Calculations on Rh5Y in P6/mmm with PBEsol (remark: the lattice has imaginary phonons at 295 K in one or more functionals) yield an a-axis lattice constant of 5.152 Å and a lattice parameter c of 4.2666 Å. In experiments on Rh5Y (P6/mmm), a = 5.141, c = 4.294 Å (diffraction).

Calculations on Y-doped polar orthorhombic Hf0.5Zr0.5O2 (Pca2₁) with Y on 6.25% of cation sites and charge-compensating vacancies on 1.56% of O sites ((001) thin film under +3% biaxial strain, one quasirandom Hf15Zr15Y2O63 supercell) with PBEsol (remark: not checked against measurements) yield a unit-cell parameter a of 5.411 Å, a lattice parameter b of 5.201 Å and a lattice constant c of 4.998 Å.